First-principles data

formula, symmetry, case, observed, functional, remark, result
AlTa, P4/mmm, -, -, PBE, -, mean Fermi speed 5.486 10⁵ m/s
Sr2ZrFeO6, Fm-3m, -0.8% uniaxial strain along [110], -, PBE, -, net magnetization 0.20 μ_B/atom
β1-NiZn, P4/mmm, -, -, PET-OMat-S (machine-learned potential), -, "elastic constant C44 105.7 GPa; ν_VRH 0.321; polycrystalline P-wave velocity 5.175 km s⁻¹; speed of sound (shear waves, polycrystal) 2.658 km s⁻¹; Debye temperature from elastic constants 387.0 K"
BN, F-43m, uniaxially strained by +1.2% along [110], unstrained BN (F-43m): volume = 5.91 Å³/atom (diffraction), PBE, -, atomic volume 6.0 A^3/atom
Ni3PtSi4, Pm, -, -, PBEsol, -, average DOS within approximately ±0.2 eV of the Fermi level 0.288 states/eV per atom
MoSe3TeW, P3m1, -, -, PBE+rVV10L, doubtful: it includes the strain energy of another functional's geometry, E_f -0.48 eV/atom
O11Se2V2, C2/c, -, -, PBE+U, -, atomic volume 14.3 A^3/atom
AgBaFTe, P4/nmm, -, -, PBEsol, -, atomic volume 23.8 A^3/atom